Crystal	Space group	Theory	Volume [Å³/atom]	expt.
CaLa2Au	P4mm	DFT (r2SCAN)	32.4	-
ScGaSi	C2/m	DFT (r2SCAN)	16.9	-
KSn(CO3)(PO4)	P21	DFT (r2SCAN)	14.2	-
CoGa2I8	C2/m	r2SCAN+U+rVV10	38.0	-
Rb3MnO3	P21/c	r2SCAN+U	20.3	-
Nb3Mo3SnGe	R3	DFT (r2SCAN)	16.7	-
MnPd4Sb	C2/m	DFT (r2SCAN)	15.9	-
Sr3MgSn3	C2/m	DFT (r2SCAN)	32.8	-
Ag2In8Sn	P-1	DFT (r2SCAN)	25.1	-
Zr2CoNi	P-1	DFT (r2SCAN)	16.2	-
Li4BaAs2	R-3m	DFT (r2SCAN)	20.7	-
BaAg2TiO4	I222	DFT (r2SCAN)	15.7	-
Sr2InSn5	Immm	DFT (r2SCAN)	28.6	-
Mn4AuGaC2	P-6m2	DFT (r2SCAN)	11.8	-
Ti2TaSn	P4/mmm	DFT (r2SCAN)	18.1	-
KNaWS4	P21/m	r2SCAN+rVV10	26.3	-
FeP4	P21/c	DFT (r2SCAN)	14.3	FeP4 (C2221): volume 14.13 Å³/atom (diffraction)
BaNb3O7N	Cm	DFT (r2SCAN)	15.1	-
Sr2Ni2Au	Immm	DFT (r2SCAN)	21.7	-
Sr2Sc2Bi2As	I4/mmm	r2SCAN+rVV10	31.0	-
CsNa2Si17	Fd-3m	DFT (r2SCAN)	20.1	-
Mn2VGe	P4/mmm	DFT (r2SCAN)	14.1	-
LaRuSb3	Pbcm	r2SCAN+rVV10	24.8	-
BaZn2In2	P4/nmm	DFT (r2SCAN)	25.5	-
Ni6Ge2H	Fm-3m	DFT (r2SCAN)	10.0	-
CoPd5Te	P4/mmm	DFT (r2SCAN)	16.6	-
Ir2ZrIn	I4/mmm	DFT (r2SCAN)	17.1	-
Fr2CoF6	Fm-3m	r2SCAN+U	21.0	-
TbBiNi2O6	R3	r2SCAN+U	12.0	-
ZrTiGe	P4/nmm	DFT (r2SCAN)	18.2	-
LiTlPu2Te4	Cm	r2SCAN+rVV10	33.1	-
GeTe	R-3m	r2SCAN+rVV10	28.5	GeTe (Fm-3m): volume 27.27 Å³/atom (diffraction)